DFT results

formula  symmetry  case  theory  remark  result  measured
WS2  #166  -  GFN1-xTB (tight binding)  -  DOS near EF (about ±0.4 eV) 0.386 states/eV per atom; highest zone-center phonon frequency of the computed cell 398.4 cm-1  -
SrH4O2BrCl  #8  -  LDA  -  shear modulus (VRH average) 4.72 GPa; polycrystalline Young's modulus (Hill) 13.16 GPa; highest zone-center phonon frequency of the computed cell 3365 cm-1; Poisson's ratio from the Hill-averaged bulk and shear moduli 0.393; longitudinal sound velocity vl (polycrystalline) 3.124 km s⁻¹; transverse elastic wave velocity in the polycrystal 1.311 km s⁻¹  -
BiSb3Te6  #8  -  HSE06+D3(BJ)  -  calculated bandgap 0.7 eV  BiSb3Te6 (alloy, R-3m): band gap = 0.17 eV (FTIR absorption edge)
In2SSe2  #44  -  PET-OMAD-S (machine-learned potential)  -  shear modulus (VRH average) 13.68 GPa; polycrystalline Young's modulus (Hill) 34.24 GPa; Poisson's ratio from the Hill-averaged bulk and shear moduli 0.251; longitudinal sound velocity vl (polycrystalline) 2.856 km s⁻¹; transverse elastic wave velocity in the polycrystal 1.646 km s⁻¹; Debye temperature (elastic) 180.1 K  -
TaTi3S4Se4  #156  -  GFN1-xTB (tight binding)  doubtful: it relaxed to a cell whose proportions differ from the given one's by over 8%; without LO-TO splitting  ω_max(Γ) 352 cm-1  -
Si4C3Ge  #215  (001)-plane biaxial strain: -1.5%  MACE-MPA-0 (machine-learned potential)  -  strain energy per atom 4.017 meV per atom; average in-plane stress (σxx + σyy)/2 (tensile > 0) -3.357 GPa  -
TiNbZn2  #123  -2% [100] uniaxial strain  SCAN  -  DOS near EF (about ±0.2 eV) 0.610 states/eV per atom; ⟨vF⟩ 4.280 10⁵ m/s  -
YGaI4  #12  -  r2SCAN+rVV10  -  lowest q = 0 optical phonon frequency ν_opt (minus sign if imaginary) 35.91 cm-1  -